Calculated properties

- zinc-blende ZnS [F-43m]: GLLB-SC calculated band-gap energy 3.47 eV [experiment: band gap 3.7 eV (295 K, optical transmission)]
- Zn7Se2Te5 [R3m], -2.4% biaxial strain in the (0001) plane, other dimensions held: DFT-PBE calculated band-gap energy 0.57 eV